DFT results

In the lab, NaInS2 (R-3m) shows a volume of 20.76 Å³/atom (diffraction). With r2SCAN, we obtain for the sodium indium sulfide NaInS2 (Pna2_1, no. 33) a volume per atom of 27.0 A^3/atom.